Computed values

WC run on chalcopyrite MgSiP2 [I-42d], Hf substituting for Mg, 1 in 10 (remark: doubtful: the moment doesn't fit the electron count, so bands are partly filled on this k-mesh) finished: total spin magnetic moment of the cell = 1.829 μB, largest single-site spin moment (m_max) = 0.784 μB
r2SCAN meta-GGA run on Ag2Ca3Mg [P4/mmm], V_Ca^0 (8-fold site), relative to the pure elements, supercell of 24 atoms finished: defect formation enthalpy ΔHf = 1.41 eV
PBEsol+D3(BJ) run on AlBaSi2Zn [I-4m2], (100) face, 6.7 Å thick film (remark: doubtful) finished: electron work function = 3.48 eV
HSE06 hybrid DFT run on wurtzite-derived Mg2N3P, Co_P, 25% Co substitution finished: theoretical widest DOS gap near the Fermi level EF = 2.221 eV, theoretical energy gap between occupied and unoccupied states = 2.209 eV; vs observed: undoped Mg2N3P (Cmc21): band gap = 5.3 eV (powder, N K-edge X-ray emission and absorption spectroscopy)
DFT (PBEsol) run on CaAl2Te4 [P4/nbm] finished: formation energy per atom = -0.75 eV per atom
r2SCAN meta-GGA run on Rb2NaMnH6 [P-3m1], (11-20) surface, 8.9 Å film (remark: doubtful: two programs disagree under PBEsol) finished: largest single-site spin moment (m_max) = 1.726 μB
r2SCAN meta-GGA run on NiPdSn4 [P21/c] finished: theoretical energy band gap = 0.00 eV
vdW-DF3-opt1 run on L12 NbRh3, (311) face, 7.0 Å thick film (remark: doubtful: it includes the strain energy of another functional's geometry) finished: surface energy γ = 3.11 J/m2
v2-sregTM run on LaY3Hf2Zr2O14 [C2/m] finished: theoretical energy band gap = 3.43 eV
HSE06 hybrid DFT run on Li2O6TeTi [R3] finished: formation energy per atom = -2.10 eV per atom
DFT-LDA run on wurtzite aluminum phosphide [P63mc], (11-20) face, 15.4 Å thick film (remark: doubtful: it includes the strain energy of another functional's geometry) finished: surface energy γ = 0.99 J/m2
Stillinger-Weber (force field) run on Cd2SSe4TeZn4 [Cm] finished: volume per atom = 24.9 A^3/atom
MACE-MPA-0+D3(BJ) (machine-learned potential) run on AlInO3 [Pnma], (100) face, 5.2 Å thick film finished: surface energy γ = 1.59 J/m2
r2SCAN+D3(BJ) run on S8Ta2VW [P3m1], As_S (site 6 of 8), sublattice concentration 1/24 finished: a-axis lattice constant = 3.262 Å, unit-cell edge length c = 24.38 Å, average of the 3 shortest interatomic distances from the doping site = 2.543 Å, change in average atomic volume = 0.453 %
DFT (PBEsol) run on Cu2GeInLa [P4/nmm], (100) face, 6.4 Å thick film finished: surface energy γ = 1.31 J/m2
EV93 run on WSTe, neutral Te vacancy in a sheet, 48-atom cell (remark: doubtful) finished: ionization potential (IP) = 5.37 eV